Calculated properties

PBEsol predicts that Al₅CoRh₄ (P4/m) (10 GPa) has a cell length a of 6.484 Å, a unit cell dimension c of 2.910 Å, a calculated density of 8.219 g/cm³, a mean nearest-neighbour distance of 2.485 Å, a shortest Co–neighbor distance in the first coordination shell of 2.454 Å and a d_max from Co to its first coordination shell of 2.454 Å.

r2SCAN predicts that Al₂As₆Ga₃In (P3m1) (-0.5% isotropic strain within the (11-20) plane) has a cell length a of 4.034 Å, a unit cell dimension c of 19.96 Å, a calculated density of 4.866 g/cm³, a mean nearest-neighbour distance of 2.463 Å, a shortest In–neighbor distance in the first coordination shell of 2.557 Å and a d_max from In to its first coordination shell of 2.626 Å.

PBE predicts that BiNbO₆Pb₂ (Amm2) (uniaxial strain ∥ [001]: +2%) has a cell length a of 8.044 Å, a lattice parameter b of 6.375 Å, a unit cell dimension c of 7.162 Å, a calculated density of 7.345 g/cm³, a mean nearest-neighbour distance of 2.066 Å and a shortest Nb–neighbor distance in the first coordination shell of 1.827 Å.

PBEsol predicts that ordered Hf₀.₂₅Ti₀.₇₅O₂ (C2/m) (uniaxial strain ∥ [010]: -1.5%) has a cell length a of 9.313 Å, a lattice parameter b of 5.938 Å, a unit cell dimension c of 4.679 Å, a calculated density of 5.777 g/cm³, a mean nearest-neighbour distance of 1.948 Å and a shortest Hf–neighbor distance in the first coordination shell of 2.045 Å.

PBEsol predicts that ordered Ge₀.₂₅Si₀.₇₅ (R3m) (-0.75% isotropic strain within the (0001) plane) has a cell length a of 3.851 Å, a unit cell dimension c of 19.06 Å, a calculated density of 3.193 g/cm³, a mean nearest-neighbour distance of 2.356 Å, a shortest Si–neighbor distance in the first coordination shell of 2.349 Å and a d_max from Si to its first coordination shell of 2.399 Å.

LDA gives Al₅InSb₆ (P31m) (+1% isotropic strain within the (0001) plane) a cell length a of 7.621 Å, a unit cell dimension c of 7.143 Å, a calculated density of 4.531 g/cm³, a mean nearest-neighbour distance of 2.672 Å, a shortest Sb–neighbor distance in the first coordination shell of 2.653 Å and a d_max from Sb to its first coordination shell of 2.799 Å.

PBE predicts that AgAl₃Cu (R3m) has a cell length a of 2.868 Å, a calculated density of 5.322 g/cm³ and a mean nearest-neighbour distance of 2.706 Å.

PBE+D3(BJ) predicts that AsBrCu₂ (P3m1) has a cell length a of 3.944 Å, a unit cell dimension c of 17.99 Å, a calculated density of 5.795 g/cm³ and a mean nearest-neighbour distance of 2.405 Å.

r2SCAN predicts that ordered NiSi₀.₂₅Ge₀.₇₅ (Pm) (uniaxial strain ∥ [010]: -2%) has a cell length a of 5.332 Å, a lattice parameter b of 3.327 Å, a unit cell dimension c of 5.806 Å, a calculated density of 7.751 g/cm³, a mean nearest-neighbour distance of 2.311 Å and a shortest Ge–neighbor distance in the first coordination shell of 2.319 Å.

PBEsol gives PtAl4 (Ccce) a cell length a of 5.452 Å, a lattice parameter b of 11.54 Å, a unit cell dimension c of 5.531 Å, a calculated density of 5.786 g/cm³ and a mean nearest-neighbour distance of 2.537 Å.

PBEsol gives alpha-quartz O₂Si (P3₂21) (uniaxial strain ∥ [11-20]: -1%) a cell length a of 4.952 Å, a unit cell dimension c of 5.457 Å, a calculated density of 2.598 g/cm³, a mean nearest-neighbour distance of 1.621 Å, a shortest Si–neighbor distance in the first coordination shell of 1.620 Å and a d_max from Si to its first coordination shell of 1.625 Å. Measurements on unstrained O2Si (P3121) find a = 4.921, c = 5.416 Å (diffraction). Measurements on unstrained O2Si (β-quartz (low-temperature, trigonal), P3121) find a density of 2.65 g/cm³ (298 K).

PBEsol gives Mo₂TaTi (Imm2) a cell length a of 3.157 Å, a lattice parameter b of 4.439 Å, a unit cell dimension c of 9.091 Å, a calculated density of 10.97 g/cm³, a mean nearest-neighbour distance of 2.691 Å and a shortest Mo–neighbor distance in the first coordination shell of 2.654 Å.

PBE predicts that CoCu₂Ni (Pmm2) has a cell length a of 2.515 Å, a lattice parameter b of 3.553 Å, a unit cell dimension c of 10.17 Å, a calculated density of 8.941 g/cm³, a mean nearest-neighbour distance of 2.484 Å and a shortest Cu–neighbor distance in the first coordination shell of 2.503 Å.

PBEsol predicts that RbAlO2 (Fd-3m) (+0.8% biaxial strain in the (111) plane) has a cell length a of 8.108 Å, a calculated density of 3.600 g/cm³, a mean nearest-neighbour distance of 2.149 Å, a shortest Al–neighbor distance in the first coordination shell of 1.748 Å, a d_max from Al to its first coordination shell of 1.758 Å and an ε_zz (z normal to the (111) plane) of -0.380 %. Measurements on unstrained RbAlO2 (Fd-3m) find a = 7.91 Å (diffraction).

PBEsol predicts that HfO₄W (Pc) (uniaxial strain ∥ [001]: +3%) has a cell length a of 4.994 Å, a lattice parameter b of 4.935 Å, a unit cell dimension c of 5.455 Å, a calculated density of 10.81 g/cm³, a mean nearest-neighbour distance of 2.039 Å and a shortest W–neighbor distance in the first coordination shell of 1.972 Å.

PBEsol gives Li₂NbO₆Ta (R-3) (+1.6% isotropic strain within the (0001) plane) a cell length a of 5.244 Å, a unit cell dimension c of 13.57 Å, a calculated density of 5.916 g/cm³, a mean nearest-neighbour distance of 1.995 Å, a shortest Li–neighbor distance in the first coordination shell of 2.032 Å and a d_max from Li to its first coordination shell of 2.032 Å.

PBE+U predicts that B₂GdIr₂ (Fddd) has a cell length a of 5.938 Å, a lattice parameter b of 9.343 Å and a unit cell dimension c of 10.76 Å. As measured, it has a = 5.83, b = 9.275, c = 10.772 Å (diffraction, on the paper's own axes).

PBEsol predicts that AlGaInN₃ (Cm) (-1.5% isotropic strain within the (001) plane) has a cell length a of 11.93 Å, a lattice parameter b of 3.215 Å, a unit cell dimension c of 7.877 Å, a calculated density of 5.772 g/cm³, a mean nearest-neighbour distance of 1.933 Å and a shortest N–neighbor distance in the first coordination shell of 1.858 Å.

PBEsol gives wurtzite CdTe (uniaxial strain ∥ [1-100]: +1%) a cell length a of 4.598 Å, a unit cell dimension c of 7.478 Å, a calculated density of 5.865 g/cm³, a mean nearest-neighbour distance of 2.803 Å, a shortest Te–neighbor distance in the first coordination shell of 2.803 Å and a d_max from Te to its first coordination shell of 2.808 Å. When unstrained CdTe (hexagonal, P63mc) is measured, a = 4.57, c = 7.47 Å. When unstrained CdTe (wurtzite, P63mc) is measured, the density is 5.9 g/cm³ (300 K).

PBEsol predicts that C₂CrMo (P6₃/mmc) has a cell length a of 2.794 Å, a unit cell dimension c of 10.86 Å, a calculated density of 7.777 g/cm³, a mean nearest-neighbour distance of 2.074 Å, a shortest Cr–neighbor distance in the first coordination shell of 2.037 Å and a d_max from Cr to its first coordination shell of 2.037 Å.

PBEsol gives FeB-type HfSi (Pnma) (-1.2% biaxial strain in the (100) plane) a cell length a of 6.912 Å, a lattice parameter b of 3.721 Å, a unit cell dimension c of 5.148 Å, a calculated density of 10.37 g/cm³, a mean nearest-neighbour distance of 2.548 Å and a shortest Si–neighbor distance in the first coordination shell of 2.433 Å. In the lab, HfSi (Pnma) shows a = 6.889, b = 3.772, c = 5.223 Å (diffraction, on the paper's own axes). In the lab, unstrained HfSi (FeB type, Pnma) shows a density of 10.27 g/cm³.

PBE gives Sr2MgWO6 (I4/m) a cell length a of 5.620 Å, a unit cell dimension c of 8.046 Å, a calculated density of 6.264 g/cm³, a mean nearest-neighbour distance of 2.087 Å, a shortest W–neighbor distance in the first coordination shell of 1.934 Å and a d_max from W to its first coordination shell of 1.936 Å. Experimentally, Sr2MgWO6 (I4/m) has a = 5.588, c = 7.945 Å (295 K, powder diffraction).

PBE gives CoMnSn₄ (I422) (+1.5% isotropic strain within the (110) plane) (remark: doubtful) a cell length a of 6.609 Å, a unit cell dimension c of 5.454 Å, a calculated density of 8.210 g/cm³, a mean nearest-neighbour distance of 2.793 Å, a shortest Mn–neighbor distance in the first coordination shell of 2.727 Å and a d_max from Mn to its first coordination shell of 2.843 Å.

PBE gives CoEr₃Si₃ (C2/m) a cell length a of 10.36 Å, a lattice parameter b of 4.140 Å, a unit cell dimension c of 13.34 Å and a β (conventional cell) of 111.0 deg.

PBEsol gives PtSiV (P6₃/mmc) (+0.75% isotropic strain within the (0001) plane) a cell length a of 4.234 Å, a unit cell dimension c of 5.257 Å, a calculated density of 11.15 g/cm³, a mean nearest-neighbour distance of 2.506 Å, a shortest Si–neighbor distance in the first coordination shell of 2.445 Å and a d_max from Si to its first coordination shell of 2.776 Å.

PBE+D3(BJ) predicts that SeTe (P3₂21) has a cell length a of 4.168 Å, a unit cell dimension c of 11.13 Å, a calculated density of 6.148 g/cm³, a mean nearest-neighbour distance of 2.679 Å, a shortest Te–neighbor distance in the first coordination shell of 2.679 Å and a d_max from Te to its first coordination shell of 2.679 Å.

PBEsol gives Co₆Ge₅SiZr (P6mm) a cell length a of 4.971 Å, a unit cell dimension c of 7.690 Å, a calculated density of 8.438 g/cm³, a mean nearest-neighbour distance of 2.419 Å, a shortest Co–neighbor distance in the first coordination shell of 2.392 Å and a d_max from Co to its first coordination shell of 2.594 Å.

PBEsol gives B₃GaN₂P₂ (Amm2) a cell length a of 3.065 Å, a lattice parameter b of 6.117 Å, a unit cell dimension c of 8.819 Å, a calculated density of 3.859 g/cm³ and a mean nearest-neighbour distance of 1.769 Å.

PBE gives S₅TaV (I4mm) (1.5 GPa) a cell length a of 6.302 Å, a unit cell dimension c of 10.92 Å, a calculated density of 3.004 g/cm³, a mean nearest-neighbour distance of 2.215 Å, a shortest Ta–neighbor distance in the first coordination shell of 2.244 Å and a d_max from Ta to its first coordination shell of 2.344 Å.

PBE+D3(BJ) gives epsilon-InSe (P-6m2) (+1% biaxial strain in the (0001) plane) a cell length a of 4.064 Å, a unit cell dimension c of 16.43 Å, a calculated density of 5.476 g/cm³, a mean nearest-neighbour distance of 2.665 Å, a shortest In–neighbor distance in the first coordination shell of 2.664 Å and a d_max from In to its first coordination shell of 2.785 Å. Measurements on unstrained InSe (P-6m2) find a = 4.005, c = 16.64 Å (X-ray diffraction). Measurements on unstrained InSe (phase not stated) find a density of 5.55 g/cm³.

PBEsol predicts that Al₂F₈KTl (Cmmm) has a cell length a of 7.197 Å, a lattice parameter b of 7.198 Å, a unit cell dimension c of 6.262 Å, a calculated density of 4.601 g/cm³ and a mean nearest-neighbour distance of 1.987 Å.

r²SCAN+D3(BJ) gives AlB₃N₄ (Imm2) (3 GPa) a cell length a of 2.613 Å, a lattice parameter b of 25.69 Å, a unit cell dimension c of 4.466 Å, a calculated density of 2.557 g/cm³, a mean nearest-neighbour distance of 1.492 Å and a shortest B–neighbor distance in the first coordination shell of 1.396 Å.